Computed values

| Compound | Symmetry | Functional | Heat of formation [eV/atom] | lab value |
|---|---|---|---|---|
| Ag3CuS2 | I41/amd | r2SCAN+rVV10 | -0.12 | - |
| zircon-type LuVO4 | I41/amd | DFT-LDA | -3.29 | - |
| NdB4 | P4/mbm | rev-vdW-DF2 | -0.59 | formation enthalpy = -266 kJ/mol (give or take 0.016, at 298 K) |
| ZrGeTe4 | Cmc21 | rVV10 | -0.47 | - |
| 1T-SnSe2 | P-3m1 | PET-OMATPES (a learned potential that was trained on r2SCAN), at its own relaxed structure and not DFT's | -0.42 | formation enthalpy = -120 kJ/mol (298 K, thermochemical tables) |
| Tl2O | R-3m | optB88-vdW | -0.69 | formation enthalpy = -179 kJ/mol (298 K) |
| B2 AlIr | Pm-3m | PBE+D3 | -0.97 | formation enthalpy = -185 kJ/mol, or -0.961 eV per atom (give or take 0.018, by direct synthesis calorimetry) |
| full-Heusler SnMnRh2 | - | r2SCANh | -0.73 | - |